First-principles data

compound & symmetry & system & method & result & measured \\
\hline
LiCu2O2 & Pnma, No. 62 & - & r2SCAN & energy of formation -1.10 eV per atom & formation enthalpy -555.8 kJ/mol (powder, 298 K, HCl solution calorimetry at room temperature) \\
PtTl & P63/mmc, No. 194 & - & r2SCAN & shear modulus 31 GPa; Young's modulus 85 GPa & - \\
Sc2BiSe & R-3m & (10-14) surface & r2SCAN & adsorption energy of whole H2O in r2SCAN -0.85 eV & - \\
Ag6TlTe2 & P4/mmm, No. 123 & - & r2SCAN & density 8.55 g/cm³; energy above competing phases 35 meV/atom; cohesive energy 2.74 eV/atom; states at Fermi level 0.17 per eV per atom & - \\
InAsSe & Pbam, No. 55 & - & HSE06 with spin-orbit coupling & excess of the least direct gap over the band gap by HSE06 with spin-orbit coupling 0.14 eV; narrowing of HSE06's band gap by spin-orbit coupling 0.01 eV & - \\
Zr3GaC & Cmcm, No. 63 & (001) surface & RPA, on RPBE's structures & adsorption energy of CO in the RPA -2.51 eV & - \\
Ti2FeIrSb2 & I-42d, No. 122 & - & r2SCAN & net moment 0.17 μB per atom & - \\
WSi & P4/nmm & (110) surface & the study of adsorption in HSE06+D4 (starting from r2SCAN's structures) & adsorption energy of O by HSE06+D4 -0.866 eV & - \\